DFT results

LaRhNiSnSb (space group P4/nmm) by r²SCAN+rVV10 (remark: doubtful) → density of states within about 0.2 eV of the Fermi energy 0.619 states/eV per atom
FePt3Ni3 (space group R3m), (11-20) surface, 6.6 Å film by r2SCAN → net spin moment 0.99 μB/atom
Au7AgGa2Sb2 (space group I4/mmm), neutral gold-site vacancy (12-fold site), 24-atom cell, μ_i = μ_i(pure element) by TM (remark: doubtful: it includes the strain energy of another functional's geometry) → E_f 1.06 eV
ScSnTe (space group P4/nmm), (001) surface, 8.8 Å film by PBEsol → density of states within about 0.2 eV of the Fermi energy 0.971 states/eV per atom
Ba6PtAu2Zn (space group R3), neutral Au vacancy (next to 6 Ba and 1 Pt), 30-atom cell, from the pure elements by vdW-DF2 (remark: doubtful: it includes the strain energy of another functional's geometry) → E_f 1.89 eV
BaFeRhP2(100) (space group I-4m2), 3.8 Å thick by HSE06 → density of states within about 0.2 eV of the Fermi energy 0.275 states/eV per atom, maximum atom-resolved spin moment 2.971 μ_B
CuBiS2(11-20) (space group R-3m), 4.2 Å thick by HSE06 → surface energy σ 0.12 J/m^2
Na3Mg2BiO6 (space group C2/m), neutral interstitial lithium atom, 36 atoms per supercell by DD-r²SCANH → calculated widest band gap in the vicinity of the Fermi level 2.749 eV, calculated highest occupied to lowest unoccupied eigenvalue gap 2.018 eV, total spin moment m_s of the cell 1 μ_B, maximum atom-resolved spin moment 0.162 μ_B
MgY2SiO6 (space group R-3), neutral magnesium-on-yttrium antisite, 40 atoms per supercell by PBEsol → calculated widest band gap in the vicinity of the Fermi level 5.333 eV, calculated highest occupied to lowest unoccupied eigenvalue gap 0.000 eV
TiCo2P2 (space group P-3m1) by PBEsol → mean atomic volume 12.6 Å^3/atom
ordered In0.2Al0.8P0.8Sb0.2 (space group R3m), neutral phosphorus-site vacancy (site 1 of 4), 40 atoms per supercell by DD-r²SCANH (remark: doubtful) → total spin moment m_s of the cell 0.500 μ_B, maximum atom-resolved spin moment 0.069 μ_B
ilmenite-type ZnSnO3 (space group R-3), cadmium dopant on a tin site, with 12.5% cadmium by r²SCAN+D3(BJ)-ATM → total spin moment m_s of the cell 2 μ_B, maximum atom-resolved spin moment 0.246 μ_B
YAuO2(10-10) (space group R-3m), 10.2 Å thick by MACE-MPA-0 (machine-learned potential) → surface energy σ 1.58 J/m^2
FeIr5 (space group Cmmm) by mBEEF → density of states within about 0.4 eV of the Fermi energy 0.943 states/eV per atom, maximum atom-resolved spin moment 3.207 μ_B
Co4Pt5Ni4 (space group P-1), iron dopant on a cobalt site, 1 of 8 replaced by PBEsol → density of states within about 0.4 eV of the Fermi energy 1.159 states/eV per atom, spin polarization around the Fermi energy -50.94 %, total spin moment m_s of the cell 24.3 μ_B, maximum atom-resolved spin moment 2.898 μ_B
Cu2GeSe3 (space group Cmc2_1) by vdW-DF-cx (remark: doubtful: it includes the strain energy of another functional's geometry) → formation energy -0.11 eV/atom; vs observed: Cu2GeSe3 (Cc): formation enthalpy -173.9 kJ/mol (powder, 298 K, EMF with a solid Cu+ electrolyte)
ordered Cd0.4Hg0.4Zn0.2S (space group Cm) by PBEsol → average electron effective mass 0.06 mₑ
K2PbO3 (space group Cmc2_1), scandium dopant on a lead site, 1 of 6 replaced by HISS → calculated widest band gap in the vicinity of the Fermi level 2.752 eV, calculated highest occupied to lowest unoccupied eigenvalue gap 2.752 eV, total spin moment m_s of the cell 1 μ_B, maximum atom-resolved spin moment 0.852 μ_B
3R-CuInO2, arsenic dopant on an indium site, 1 of 7 replaced by r2SCAN → cell parameter a 3.306 Å, unit-cell parameter c 17.38 Å, mean distance between the dopant and its 6 nearest neighbours 2.159 Å, per-atom volume change ΔV/V_0 -0.323 %
triclinic BiTaO4, rhenium dopant on a tantalum site (site 1 of 2), 1 of 4 replaced by HSE12 (remark: doubtful: the cell isn't fully relaxed) → calculated widest band gap in the vicinity of the Fermi level 1.735 eV, calculated highest occupied to lowest unoccupied eigenvalue gap 1.735 eV, total spin moment m_s of the cell 2 μ_B, maximum atom-resolved spin moment 1.023 μ_B; vs observed: undoped BiTaO4 (P-1): band gap 3.06 eV (powder, UV-vis diffuse reflectance)
EuCoGe3(100) (space group I4mm), 6.4 Å thick by HSE06 (remark: doubtful: it includes the strain energy of another functional's geometry) → surface energy σ 0.76 J/m^2
body-centered cubic V by PBEsol → density of states within about 0.2 eV of the Fermi energy 1.742 states/eV per atom, avg. Fermi velocity v_F 4.067 10⁵ m/s
BaIrGe3 (space group I4mm), silicon dopant on a germanium site (4-fold site), 1 of 15 replaced by PBEsol → substitutional energy -0.07 eV
Nb4B7C (space group P-6m2) by PBEsol → formation energy -0.53 eV/atom